Calculated properties

With DFT-PBEsol, we obtain for NbRuCo4 (F-43m) (+0.75% biaxial strain in the (111) plane) a strain-induced change in total energy of 1.535 meV per atom and a mean in-plane stress (negative in compression) of 3.100 GPa.

With PET-MAD-S 1.6 (machine-learned potential), we obtain for Y6CoBiSb (P-6) (+2% biaxial strain in the (10-10) plane) a strain-induced change in total energy of 4.281 meV per atom and a mean in-plane stress (negative in compression) of 1.487 GPa.

With DFT-PBEsol, we obtain for Sc4Au3Cu (P4/mmm) a near-Fermi-level density of states (DOS, window half-width ≈ 0.2 eV) of 0.750 states/eV per atom.

Calculations on Pb4HgO5 (I4/m) with DFT (LDA) (remark: doubtful) yield a direction-averaged hole mass m_h (harmonic mean) of 0.516 m_0.

Calculations on KRb3Li4Te4 (Pmm2) with hybrid DFT (HSE06) yield a calculated band-gap energy of 3.12 eV.

Calculations on Nb3TiC2Ge2 (P3m1) with DFT (r2SCAN) yield a bulk modulus of 192 GPa.

With optB88-vdW+SOC, we obtain for cobalt (Fm-3m) (spins up-up-down-down) a net spin moment of 0.00 Bohr magnetons per atom. In experiments on Co (close-packed cubic, Fm-3m), the saturation moment per atom is 1.7 μB.

Calculations on Sc4CoNi3Ga8 (Cm) with DFT-PBEsol yield a ΔE_f of -0.67 eV atom⁻¹.

Calculations on MgZn2HgSe4 (I-4) with PET-MAD-S 1.6+D3(BJ) (machine-learned potential) yield a ΔE_f of -0.85 eV atom⁻¹.

With r2SCAN+D3(BJ), we obtain for nitrosyl chloride (Pnma) (at 2 GPa) a calculated band-gap energy of 1.88 eV.

With MACE-MPA-0 (machine-learned potential), we obtain for Y3Ni2MnAl3 (P-62m) (-0.75% biaxial strain in the (0001) plane) a strain-induced change in total energy of 0.426 meV per atom and a mean in-plane stress (negative in compression) of -0.483 GPa.

With r2SCAN+D3(BJ), we obtain for carbon disulfide (P4_2/mnm) a single-crystal elastic constant C33 of 8.52 GPa and a single-crystal elastic constant C44 of 3.49 GPa.

Calculations on Ag6AsPS8 (Pm) with DFT (r2SCAN) yield a density of 4.771 g/cm^3, a nearest-neighbor distance averaged over all atoms of 2.273 Å, a cell length a of 6.573 Å, a cell parameter along the b axis of 7.718 Å, a cell length c of 6.926 Å and an interaxial angle β in the conventional cell of 90.05 deg.

Calculations on Ni4Co4Si3Ge (Pm) with PET-OMat-S (machine-learned potential) yield a ΔE_f of -0.42 eV atom⁻¹.

With DFT (r2SCAN), we obtain for Zr2PtPd3Si4 (P-4m2) a ΔE_f of -0.78 eV atom⁻¹.

With hybrid DFT (HSE06), we obtain for In2BSbAs2 (Imm2) (+1% uniaxial strain along [100], other dimensions held) a calculated band-gap energy of 0.00 eV.

With DFT-PBEsol, we obtain for Sc3Ir2Zn (P4/mmm) (on the lattice of Sc3Co2Zn) a bulk modulus of 181 GPa.

Calculations on ZrRuFeSn (P4/nmm) with PBEsol+DMFT yield a largest long-lived d-shell local moment in the paramagnetic state of 0.254 μB, a max. d-shell μ_inst of 1.695 μB and a mass enhancement m*/m of 1.572.

With DFT (r2SCAN), we obtain for Ta2W3C2N3 (P3m1) a density of 15.33 g/cm^3, a nearest-neighbor distance averaged over all atoms of 2.188 Å, a cell length a of 2.926 Å, a cell length c of 14.31 Å and a mean bond length between the W site and its 6 nearest neighbours of 2.185 Å.

Calculations on AuIn4P2 (C2/m) with SevenNet-0 (machine-learned potential) yield a lowest ω_opt(Γ) (< 0 if imaginary) of 28.48 cm-1.

With DFT (LDA), we obtain for NpSi (P2_1/m) a near-Fermi-level density of states (DOS, window half-width ≈ 0.4 eV) of 2.378 states/eV per atom and a largest local spin magnetic moment μ_spin of 2.829 μB.

Calculations on Pb2Mg2SSe3 (P4mm) (at 1.5 GPa) with DFT (r2SCAN) yield a mean atomic volume of 24.1 Å³/atom.

Calculations on Sr2Sc2O5 (P4/mmm) (-1% uniaxial strain along [100]) with vdW-DF2 (remark: doubtful) yield a direction-averaged hole mass m_h (harmonic mean) of 1.258 m_0.

Calculations on ZrSn2S2Se4 (Cm) (at 1 GPa) with optPBE-vdW yield a mean atomic volume of 25.6 Å³/atom.

With MACE-MPA-0 (machine-learned potential), we obtain for K2InBiI6 (R3) a ΔE_f of -1.04 eV atom⁻¹.

With DFT-PBEsol, we obtain for CoNi3 (P4/nmm) a single-crystal elastic constant C13 of 190.6 GPa, a single-crystal elastic constant C33 of 322.3 GPa, a single-crystal elastic constant C44 of 157.5 GPa, a largest local spin magnetic moment μ_spin of 1.666 μB, a VRH Poisson's ratio of 0.294 and a longitudinal wave speed c_L in a polycrystal of 6.394 km s⁻¹. Experiment gives CoNi3 (alloy, Fm-3m) an ordered moment of 1.9 μB (for Co, neutron diffuse scattering).

Calculations on SrP3 (C2/m) with DFT (r2SCAN) yield a mean atomic volume of 22.3 Å³/atom.

Calculations on Ni2VPO7 (Cm) (spins 120° spiral) with hybrid DFT (HSE06) yield a largest local spin magnetic moment μ_spin of 1.738 μB and an energy relative to the FM-initialized state of 0.037 meV per Ni atom.

Calculations on C20H13Br2P (P-1) with HSE06+D3 yield a mean atomic volume of 11.9 Å³/atom. When it is measured, the volume is 11.92 Å³/atom (170 K, diffraction).

With DFT (LDA), we obtain for scandium oxide (R-3) a mean atomic volume of 11.8 Å³/atom. As measured, Sc2O3 (Ia-3) has a volume of 11.96 Å³/atom (diffraction).

With DFT (r2SCAN), we obtain for Ag2Pd2SbAs (P4mm) (on the lattice of Rh2Pd2SbAs) a near-Fermi-level density of states (DOS, window half-width ≈ 0.2 eV) of 0.365 states/eV per atom.

Calculations on cubic perovskite lead metastannate with DFT-PBEsol yield a strong-absorption edge at α = 10 × 10⁴ cm⁻¹ of 3.415 eV, a R(589 nm) of 21.35 %, an index of refraction n for 589 nm light of 2.718, an absorption index k at 589 nm of 0.000, an index of refraction n for 193 nm light of 1.977 and an absorption index k at 193 nm of 1.857.